DFT results

delafossite CuAlO2 (space group R-3m, no. 166) by PET-OMAD-S (machine-learned potential) -> volume 10 Å³/atom; vs expt.: volume = 10.04 Å³/atom (diffraction)
tetragonal Li2CdSiTe4 (space group I-4, no. 82) by PBE -> hole mass (harmonic mean over directions) 0.435 m_e, shear modulus (Hill average) 10.95 GPa, Young's modulus (Hill average) 28.73 GPa, elastic constant C11 35.43 GPa, elastic constant C12 17.73 GPa
orthorhombic Sn2ZnS2Se (space group Imm2, no. 44) by PET-OMat-S (machine-learned potential) -> volume 28 Å³/atom
AlGaBi2 (space group P4/mmm) by r2SCAN+SOC (remark: doubtful) -> mean Fermi velocity 7.815 10⁵ m/s
vacancy-ordered double perovskite Cs2TeI6 by PBEsol -> shear modulus (Hill average) 6.00 GPa, Young's modulus (Hill average) 15.37 GPa, elastic constant C11 17.27 GPa, elastic constant C12 8.88 GPa, elastic constant C44 7.63 GPa
2H-WSe2 (space group P63/mmc, no. 194), -1.2% biaxial strain in the (0001) plane by GFN1-xTB (tight binding) -> energy relative to the unstrained cell 3.493 meV/atom, mean in-plane stress, positive in tension -2.540 GPa
Ba3BPO3 (space group P63/mmc), +1% biaxial strain in the (0001) plane by HSE06@PBE -> calculated smallest direct gap 2.477 eV
SnGeN2 (space group Ima2) by vdW-DF-C09 -> hole mass (harmonic mean over directions) 0.546 m_e
tetragonal ordered Mg0.8Zn0.2O (space group I4/m, no. 87) by PBEsol+U -> mean electron effective mass 0.33 m_e
hexagonal RhPtCu6 (space group P-6m2, no. 187) by MACE-MPA-0 (machine-learned potential) -> volume 13 Å³/atom
NbS2, sheet by PBE -> work function 6.1 eV
ScInAlN3 (space group I4mm) by LDA -> hole mass (harmonic mean over directions) 0.692 m_e